Task: estimate the r²SCAN result for Sr4GeSb4 (space group No. 218).
Answer: density 4.77 g/cm³, energy above competing phases 19 meV/atom and cohesive energy 3.38 eV/atom

Task: estimate the HSE06 result for the lead ytterbium fluoride PbYbF4 (space group No. 141).
Answer: magnetic moment 0.0 μB/atom

Q: What does r2SCAN+U give for the chromium vanadium oxide Cr2V5O8 (space group No. 12)?
A: The density is 5.19 g/cm³ and the energy above competing phases is 33 meV/atom.

Q: What does r²SCAN give for the thorium zinc bismuth nitride ThZnBiN (space group No. 129)?
A: The density is 9.79 g/cm³, the energy above competing phases is 19 meV/atom and the cohesive energy is 4.66 eV/atom.

Q: What does HSE06 give for the rubidium osmium chloride RbOsCl6 (space group No. 148)?
A: The volume is 30 Å³/atom.

Task: estimate the r²SCAN result for the cesium rubidium protactinium selenide CsRbPa2Se6 (space group No. 123).
Answer: magnetic moment 0.0 μB/atom

Task: estimate the HSE06 result for the lanthanum gold oxide LaAuO3 (space group No. 12).
Answer: calculated band gap 3.6 eV

Q: What does r²SCAN give for WMn (space group Pm-3m)?
A: The density is 14.29 g/cm³, the energy above competing phases is 272 meV/atom, the cohesive energy is 5.33 eV/atom and the states at Fermi level is 0.88 per eV per atom.

Task: estimate the r²SCAN result for CoNa2NH2 (space group No. 71).
Answer: density 2.75 g/cm³, energy above competing phases 200 meV/atom, cohesive energy 2.80 eV/atom and states at Fermi level 0.16 per eV per atom

Q: What does GGA-PBE give for the zirconium vanadium nitride Zr3V5N4 (space group No. 25) (no spin)?
A: The bulk modulus is 214 GPa.

Task: estimate the GGA-PBE result for Ti4Fe3Rh intermetallic (space group No. 229).
Answer: calculated band gap 0.0 eV

Q: What does r2SCAN+U give for cobalt(III) phosphate (space group No. 9)?
A: The density is 2.75 g/cm³ and the energy above competing phases is 68 meV/atom.

Task: estimate the GGA-PBE result for the calcium yttrium niobium oxide Ca2YNbO6 (space group No. 14).
Answer: volume 13 Å³/atom

Q: What does r2SCAN+U+rVV10 give for FeCo2O3F (space group No. 12)?
A: The volume is 11 Å³/atom.

Q: What does r2SCAN+rVV10 give for KFeO2 (space group I-42d)?
A: The volume is 15 Å³/atom.
As measured, KFeO2 (Pbca) has a volume of 15.55 Å³/atom (diffraction).

Q: What does r2SCAN+U fit to orders give for the strontium manganese oxide Sr2Mn3O8 (space group No. 12) (transition: Curie)?
A: The Curie-Weiss temperature by the fit to orders is 13 K.

Task: estimate the GGA-PBE result for the yttrium aluminum oxide Y3AlO6 (space group No. 36).
Answer: volume 13 Å³/atom

Q: What does r²SCAN give for plutonium trifluoride (space group No. 194) (remark: the magnetic order is undecided)?
A: The magnetic moment is 1.2 μB/atom.

Task: estimate the r²SCAN result for the yttrium nickel oxide YNi2O6 (space group No. 162).
Answer: volume 11 Å³/atom

Q: What does r²SCAN give for Ag2ZrSe3 (space group P31m)?
A: The formation energy is -0.8 eV/atom.

Q: What does HSE06 give for the cesium radium chloride CsRa2Cl5 (space group No. 140)?
A: The calculated band gap is 6.4 eV.

Q: What does r²SCAN give for KFeC2N4 (space group No. 122)?
A: The density is 1.88 g/cm³, the energy above competing phases is 54 meV/atom and the cohesive energy is 5.16 eV/atom.

Q: What does r²SCAN give for GdAuSn intermetallic (space group No. 186)?
A: The lead of parallel spins with both orders on one structure is -15.3 meV per magnetic atom, the change of the lead of parallel spins for each 1% more volume is 0.13 meV per magnetic atom, the excess volume of parallel spins over the opposed order is 0.04 % and the size of the moments with parallel spins over that in the opposed order is 1.00.

Task: estimate the r2SCAN+U result for cobalt oxyfluoride (space group No. 31).
Answer: largest atomic moment 2.82 μB, magnetisation 0.00 T and lead of parallel spins over the best other order -233 meV per magnetic atom

Task: estimate the r²SCAN result for Cr3V3BP2 (space group No. 189).
Answer: formation energy -0.6 eV/atom

Q: What does a learned potential, Reuss's bound at 300 K, on a structure that the potential relaxed and DFT didn't give for La3Cs2SbTe4 (space group No. 166)?
A: The Reuss bulk modulus at 300 K by a learned potential is 31.4 GPa.

Q: What does GGA-PBE give for the hafnium niobium telluride Hf2NbTe2 (space group No. 139)?
A: The magnetic moment is 0.0 μB/atom.

Q: What does GGA-PBE give for HfNb2V6 intermetallic (space group No. 164) (no spin)?
A: The formation energy is 0.0 eV/atom.

Task: estimate the r²SCAN result for the cesium lutetium oxide CsLuO2 (space group No. 166).
Answer: density 7.93 g/cm³ and energy above competing phases -7 meV/atom
Experiment gives CsLuO2 (phase not stated) a density of 7.8 g/cm³.

Q: What does r²SCAN give for LiNa2SiH7 (space group No. 12)?
A: The density is 1.35 g/cm³ and the cohesive energy is 2.41 eV/atom.

Q: What does r²SCAN give for PbLaSbO6 (space group P6322)?
A: The magnetic moment is 0.0 μB/atom.

Task: estimate the r2SCAN+U result for CrMnGeO6 (space group No. 102).
Answer: volume 9 Å³/atom